Calculated properties

ordered Sn₀.₂Ge₀.₁Si₀.₇ (No. 160), +3% biaxial strain in the (0001) plane; SCAN; density of states within about 0.2 eV of the Fermi level 0.029 states/eV per atom; energy relative to the unstrained cell 22.43 meV/atom; mean in-plane stress, positive in tension 4.908 GPa
ordered Ge₀.₈₇₅Sn₀.₁₂₅ (No. 156), +3% biaxial strain in the (0001) plane; GFN1-xTB (tight binding); energy relative to the unstrained cell 14.52 meV/atom; mean in-plane stress, positive in tension 3.178 GPa
ordered CuTe₀.₅Se₀.₅ (No. 187), -3% biaxial strain in the (0001) plane, other dimensions held; revPBE; calculated band gap 0.00 eV
SiC (silicon carbide) (No. 194); SCAN (remark: doubtful: it includes the strain energy of another functional's geometry); formation energy 0.51 eV per atom [experimental value: SiC (3C, F-43m): formation enthalpy -62.7 kJ/mol, or -0.325 eV/atom (298 K)]
ScRh₆C₂Te₂ (No. 6); GGA-PBE; density of states within about 0.4 eV of the Fermi level 0.591 states/eV per atom
Ti₃Nb₃C₄ (No. 156); MACE-MPA-0 (machine-learned potential) (remark: without LO-TO splitting); highest zone-center phonon frequency 624 cm⁻¹
ordered Ta₀.₅Nb₀.₅As₀.₃₇₅P₀.₆₂₅ (No. 6), +0.8% uniaxial strain along [100]; WC; density of states within about 0.4 eV of the Fermi level 0.240 states/eV per atom
ordered Ta₁.₅Nb₀.₅O₅ (No. 6), at 15 GPa; GGA-PBE; hole mass (harmonic mean over directions) 1.829 m_e
MgLuIn₃Tl₃ (No. 115); GGA-PBE; density of states within about 0.2 eV of the Fermi level 0.502 states/eV per atom
Ni3Cd2Si3As6 (I-43m); GGA-PBE; largest spin moment on one atom 0.000 μB
LaHg₂ (No. 191), -2% biaxial strain in the (0001) plane; PET-OMat-S (machine-learned potential); volume 26.9 Å³ per atom [experimental value: unstrained LaHg2 (P6/mmm): volume 25.83 Å³/atom (diffraction)]
Cs2NaAlCl6 (Fm-3m); GGA-PBE; bulk modulus 20 GPa